{"compound": "fluorite TiO2", "space_group": "Fm-3m", "system": "at 6 GPa", "method": "SevenNet-0+D3(BJ) (machine-learned potential)", "mean atomic volume [A^3/atom]": 9, "experiment": "TiO2 (P42/mnm) at ambient pressure: volume 10.41 Å³/atom (diffraction)"}
{"compound": "Nb3MoO6", "space_group": "R3, No. 146", "method": "r²SCAN", "mean atomic volume [A^3/atom]": 11}
{"compound": "Ga4Te2SeS", "space_group": "P3m1", "method": "PBE+D3(BJ)", "mean atomic volume [A^3/atom]": 26}
{"compound": "ordered GeS0.375Se0.625", "space_group": "C2/m, No. 12", "system": "at 0.5 GPa", "method": "r²SCAN", "mean atomic volume [A^3/atom]": 21}